Ba1 Pb1 (Cmcm); GGA-PBE; atomic volume: 44.1 Å3/atom
NbWSe4 (P-6m2), Cl substituting for Se (next to 3 W), 2.78% Cl; PBE+D3(BJ); cell parameter a: 3.342 angstrom; lattice parameter c: 12.67 angstrom; mean dopant–neighbour distance over the 3 closest atoms: 2.484 angstrom; relative change in volume per atom: -0.309 %
Cu4 Pt1 (R$\bar{3}$m); r²SCAN; near-Fermi-level density of states (DOS, window half-width ≈ 0.2 eV): 0.316 states/eV per atom
ordered Zr$_{0.25}$Ti$_{0.75}$O$_{2}$ (C222), Br on the O site (Br$_{\mathrm{O}}$) (site 2 of 3), 1 in 24; GGA-PBE (remark: doubtful); cell spin magnetic moment: 0.476 μB; highest spin magnetic moment among all atomic sites: 0.104 μB
N2 Sr1 Zn2 (P$\bar{3}$m1), (11$\bar{2}$0) slab, 3.6 Å film; GGA-PBE; ionization energy: 3.16 eV
S1 Se2 Te3 Zn6 (P31m); vdW-DF-cx (remark: doubtful: it includes the strain energy of another functional's geometry); formation enthalpy: -0.49 eV atom⁻¹
Hf3 O1 (R$\bar{3}$c), F on the O site (F$_{\mathrm{O}}$), 1 in 8; GGA-PBE; energy of substitution: 2.21 eV
C1 Si1 Zr2 (Pmc2$_{1}$), neutral Si interstitial (Si$_{\mathrm{i}}$), 32-atom cell, from the pure elements; PET-OMat-S (machine-learned potential); defect formation energy: 1.15 eV
Ir1 Sb3 (Im$\bar{3}$), Pb on the Sb site (Pb$_{\mathrm{Sb}}$), 1 in 24; r²SCAN (remark: doubtful); cell spin magnetic moment: 0.111 μB; highest spin magnetic moment among all atomic sites: 0.015 μB
ordered GaP$_{0.4}$As$_{0.6}$ (Imm2), (100) slab, 5.9 Å film; HSE06@PBE; calculated smallest valence-to-conduction band gap at the same k-point: 1.078 eV; vs experimental value: bulk GaP0.4As0.6 (alloy, F-43m): band gap = 1.91 eV (300 K)
Ca3 O4 Zn1 (P$\bar{4}$3m); GGA-PBE; formation enthalpy: -2.38 eV atom⁻¹
In2TeSe (R3m); PBE+D3(BJ); atomic volume: 31.9 Å3/atom
CaBi2Pb (P4/mmm), Ag substituting for Pb, 25% Ag; r²SCAN; near-Fermi-level density of states (DOS, window half-width ≈ 0.4 eV): 0.446 states/eV per atom
Cr1 F4 Na1 (P2/m); MACE-MPA-0+D3(BJ) (machine-learned potential); highest Γ-point phonon frequency of the simulation cell: 556.2 cm^-1
In1 Se1, two-dimensional structure; HSE; ionization energy: 6.47 eV
Ag2 Y1 (I4/mmm), (100) slab, 9.1 Å film; PW91 (remark: doubtful: it includes the strain energy of another functional's geometry); surface formation energy: 1.22 J/m²